zirconium silicide (ZrSi) [No. 225] was studied in PBE, where its theoretical density equals 5.04 g/cc, its decomposition energy ΔEd (compound minus competing phases) equals 242 meV/atom, its atomisation energy per atom equals 6.08 eV per atom and its density of states at the Fermi level equals 0.24 per eV per atom. Experimentally, ZrSi (phase not stated) has a density of 5.56 g/cm³ (X-ray).
Within r²SCAN, the Zr-Ni-Pt compound Zr4NiPt [No. 97] is found to have a theoretical density of 8.85 g/cc, a decomposition energy ΔEd (compound minus competing phases) of -4 meV/atom, an atomisation energy per atom of 6.08 eV per atom and a density of states at the Fermi level of 1.01 per eV per atom.
Within HSE06, SnCl2F2 [I4/mmm] is found to have a computed smallest direct gap of 3.96 eV.
the Ba-La-Fe-Co compound BaLaFe7Co [No. 164] was studied in r²SCAN (remark: the magnetic order is undecided), where its magnetic moment equals 1.94 μB per atom.
La10Ni2Sb5 [Amm2] (no spin) was studied in r²SCAN, where its theoretical density equals 6.47 g/cc, its atomisation energy per atom equals 4.52 eV per atom and its density of states at the Fermi level equals 0.886 per eV per atom.
Within PBE, LuAsO4 [No. 63] is found to have a theoretical density of 5.96 g/cc, a decomposition energy ΔEd (compound minus competing phases) of 68 meV/atom and an atomisation energy per atom of 5.52 eV per atom.
Within r²SCAN+rVV10, potassium niobium iodide (KNbI6) [No. 148] is found to have a theoretical density of 4.44 g/cc, a decomposition energy ΔEd (compound minus competing phases) of 53 meV/atom and an atomisation energy per atom of 2.79 eV per atom.
Within r²SCAN, lutetium bismuth selenide (LuBiSe3) [No. 160] is found to have an ε∞ (r2SCAN) of 10.05.
Within PBEsol+DMFT at 600 K with U = 7 eV and a fixed double counting, nickel palladium hydride (Ni3Pd4H2) [No. 119] (u: 7.0, double counting: fixed, kelvin: 600) is found to have a minimum of the magnetic-ion character at the VBM and at the CBM (DMFT, 0 if gapless or if the gap is set by a wide band) of 0.0 %.
potassium lithium sulfide (KLiS) [No. 129] was studied in PBE, where its magnetic moment equals 0.00 μB per atom.
Cs4PdTe2 [R-3m] was studied in HSE06, where its computed bandgap energy equals 2.13 eV.
Hg3MnSe4 [P-43m] was studied in HSE06, where its Eg^HSE06 equals 0.64 eV.
Within r²SCAN+U, iron titanium oxide (FeTiO3) [No. 9] is found to have a maximum altermagnetic splitting ΔE_max of 0.07 eV, a mean altermagnetic band splitting of 0.019 eV and an energy gain of the most stable altermagnetic configuration over the lowest non-altermagnetic one of 1.3 meV per magnetic atom.
Within r²SCAN, erbium arsenide (ErAs) [No. 194] is found to have a cell volume per atom of 24.1 Å3/atom. In the lab, ErAs (Fm-3m) shows a volume of 23.54 Å³/atom (diffraction).
Within PBE, lanthanum europium rhodium telluride (La2EuRh2Te2) [No. 166] is found to have a theoretical density of 7.20 g/cc, a decomposition energy ΔEd (compound minus competing phases) of 13 meV/atom, an atomisation energy per atom of 5.03 eV per atom and a density of states at the Fermi level of 0.31 per eV per atom.
Y2BiO3Br3 [No. 59] was studied in r²SCAN+rVV10, where its heat of formation equals -2.62 eV per atom.
Within a test of r²SCAN+U's magnetic order (no splitting calculated), Fe2SiO4F [P-1] is found to have an average altermagnetic spin splitting (HSE06) of 0.000 eV.
HfO2 [P63/mmc] was studied in r²SCAN, where its heat of formation equals -3.54 eV per atom. Measurements on HfO2 (P21/c) find a formation enthalpy of -1145 kJ/mol (298 K, Barin thermochemical tables).
Zn4MnO2N3 [No. 1] was studied in HSE06, where its computed bandgap energy equals 1.73 eV.
Within r²SCAN+rVV10, Fe(OH)Cl [No. 7] is found to have a theoretical density of 3.55 g/cc, a decomposition energy ΔEd (compound minus competing phases) of 48 meV/atom and an atomisation energy per atom of 4.02 eV per atom.
RbSc2HTe2 [No. 123] was studied in r²SCAN+rVV10 (remark: the magnetic order is undecided), where its magnetic moment equals 0.27 μB per atom.
Within r²SCAN, tantalum molybdenum nitride (TaMoN2) [No. 194] is found to have a G-modulus of 259.5 GPa and an elastic modulus (E) of 628 GPa.
Within PBE, K3SbSe4 [No. 217] is found to have a cell volume per atom of 33.9 Å3/atom. In experiments on K3SbSe4 (R3c), the volume is 31.74 Å³/atom (diffraction).
uranium tungsten boride (UW2B6) [No. 166] was studied in r²SCAN, where its heat of formation equals -0.49 eV per atom.
PaO2I [No. 164] was studied in r²SCAN+rVV10, where its heat of formation equals -3.03 eV per atom.
sodium barium platinum fluoride (NaBaPtF) [No. 129] was studied in HSE06, where its computed smallest direct gap equals 1.96 eV, its theoretical density equals 6.56 g/cc and its decomposition energy ΔEd (compound minus competing phases) equals 181 meV/atom.
thallium cadmium gold telluride (TlCd2AuTe3) [No. 63] was studied in r²SCAN+rVV10, where its K0 equals 40 GPa.
YFeI [P-3m1] (no spin) was studied in r²SCAN+rVV10, where its heat of formation equals -0.59 eV per atom.
BeGeF4 [No. 20] was studied in HSE06+D3, where its magnetic moment equals 0.00 μB per atom.
Within r²SCAN, LuNi [Cmcm] is found to have a G-modulus of 29 GPa and an elastic modulus (E) of 79 GPa.
Within r²SCAN, nickel cobalt manganese oxide (Ni4Co3MnO8) [No. 166] is found to have a magnetic moment of 0.38 μB per atom.
Within r²SCAN+rVV10, Lu3Zn2P3S2 [No. 160] is found to have a G-modulus of 49 GPa and an elastic modulus (E) of 124 GPa.